1. indium(III) phosphide, +1.5% equibiaxial strain in (001): GFN1-xTB (tight binding) volume 27.0 Å³ per atom [measured: unstrained InP (F-43m): volume = 25.41 Å³/atom (diffraction)]
2. stannous oxide, ultrathin sheet, ε = +3% along the shortest lattice translation, zero transverse strain: PBEsol (remark: doubtful) hole mass (harmonic mean over directions) 4.819 m_e